First-principles data

DFT (LDA) predicts that HfZrB4 (P6/mmm) (-1% biaxial strain in the (10-10) plane) has a density of states within about 0.2 eV of the Fermi energy of 0.100 states/eV per atom, a strain-induced change in total energy of 4.054 meV/atom and a mean in-plane stress σ∥ (positive = tensile) of -6.839 GPa.
LDA (VWN) gives Zr2Ca2N5 (P4/mmm) (fixed Ba2Zr2N5 cell) a density of states within about 0.2 eV of the Fermi energy of 0.599 states/eV per atom.
DFT-HSE06 gives CuAuSn6 (R-3) a density of states within about 0.2 eV of the Fermi energy of 0.424 states/eV per atom.
DFT (LDA) predicts that MoCu2Br6 (R-3) has a density of states within about 0.2 eV of the Fermi energy of 0.483 states/eV per atom, a spin polarisation near the Fermi level of 99.86 % and a highest spin moment of any atom of 1.699 μB.
DFT-PBEsol gives Cu3Mo (Pmmn) a density of states within about 0.2 eV of the Fermi energy of 0.857 states/eV per atom.
BEEF-vdW predicts that Pt4Pd (C2/m) has a density of states within about 0.2 eV of the Fermi energy of 1.862 states/eV per atom.
DFT (LDA) gives ZrPdAuIn (F-43m) (-1% biaxial strain in the (111) plane) a density of states within about 0.2 eV of the Fermi energy of 0.447 states/eV per atom and an average electron speed at the Fermi level of 5.770 10⁵ m/s.
revTPSS predicts that AlHf7N2 (Fm-3m) has a density of states within about 0.2 eV of the Fermi energy of 0.840 states/eV per atom.
In the lab, FeAl (Pm-3m) shows an ordered moment of 0 μB (for Fe). MS0 gives FeAl (Pm-3m) (remark: doubtful: the cells may be in different spin or electronic states, so their differences needn't come from the stated change) a density of states within about 0.2 eV of the Fermi energy of 1.060 states/eV per atom, an average electron speed at the Fermi level of 3.202 10⁵ m/s, a spin polarisation near the Fermi level of -72.20 % and a highest spin moment of any atom of 0.606 μB.
DFT-PBEsol gives RhMnP (P-62m) a density of states within about 0.2 eV of the Fermi energy of 0.444 states/eV per atom, a spin polarisation near the Fermi level of -57.05 %, a Voigt–Reuss–Hill shear modulus of 80.86 GPa, an E_VRH of 214.9 GPa, an elastic modulus C11 of 319.1 GPa and an elastic modulus C12 of 190.6 GPa.
r²SCAN+rVV10 gives NiCuAl4 (C2/m) a density of states within about 0.2 eV of the Fermi energy of 0.398 states/eV per atom.
DFT-HSE06 gives Ni3PdB2 (Fmm2) a density of states within about 0.2 eV of the Fermi energy of 0.355 states/eV per atom.
WC gives Ag3Mg (Pmmn) a density of states within about 0.2 eV of the Fermi energy of 0.272 states/eV per atom.
WC predicts that Pt6HfCr (P4/mmm) has a density of states within about 0.2 eV of the Fermi energy of 0.978 states/eV per atom, a spin polarisation near the Fermi level of 52.55 % and a highest spin moment of any atom of 3.151 μB.
optPBE-vdW gives CoZr2Ge2 (C2/m) (P = 15 GPa) a density of states within about 0.2 eV of the Fermi energy of 0.561 states/eV per atom.
LAK gives Co5V4Mg (P4/mmm) a density of states within about 0.2 eV of the Fermi energy of 0.434 states/eV per atom, a spin polarisation near the Fermi level of 72.07 % and a highest spin moment of any atom of 1.694 μB.
HLE17 predicts that Co3Al (Pm-3m) ((001) biaxial strain, ε = +1.5%) has a density of states within about 0.2 eV of the Fermi energy of 0.597 states/eV per atom, an average electron speed at the Fermi level of 3.130 10⁵ m/s, a spin polarisation near the Fermi level of -44.70 % and a highest spin moment of any atom of 1.480 μB.
DFT (LDA) predicts that V2HfN (Cmmm) has a density of states within about 0.2 eV of the Fermi energy of 1.058 states/eV per atom and an average electron speed at the Fermi level of 2.041 10⁵ m/s.
OFR2 gives TlGeTe3 (P2_1/m) (P = 1.5 GPa) (remark: doubtful: the cells may differ in a second way, such as a distortion that only some of them made, so their differences needn't come from the stated change) a density of states within about 0.2 eV of the Fermi energy of 0.399 states/eV per atom.
BEEF-vdW gives NiPtCo6 (C2/m) (+2.4% axial strain in the [100] direction) a density of states within about 0.2 eV of the Fermi energy of 1.084 states/eV per atom, a spin polarisation near the Fermi level of -73.68 % and a highest spin moment of any atom of 1.719 μB.
DFT-r2SCAN predicts that AlB2-type tantalum diboride ([0001]–[11-20] shear strain: +3.6%) has a density of states within about 0.2 eV of the Fermi energy of 0.318 states/eV per atom, an average electron speed at the Fermi level of 9.026 10⁵ m/s, a strain-induced change in total energy of 8.226 meV/atom and a shearing stress of 7.882 GPa.
WC predicts that CuAuSn (R-3m) has a density of states within about 0.2 eV of the Fermi energy of 0.343 states/eV per atom.
DFT-PBEsol predicts that Sc5Sb4Se (I4/m) (+1.5% axial strain in the [100] direction) has a density of states within about 0.2 eV of the Fermi energy of 0.281 states/eV per atom, a strain-induced change in total energy of 1.995 meV/atom and a σ_uniaxial (tensile > 0) of 1.831 GPa.
DFT-r2SCAN predicts that Sr2CuO2Cl2 (I4/mmm) (+3% uniaxial strain along [110]) has a density of states within about 0.2 eV of the Fermi energy of 0.129 states/eV per atom, a strain-induced change in total energy of 7.046 meV/atom and a σ_uniaxial (tensile > 0) of 4.328 GPa.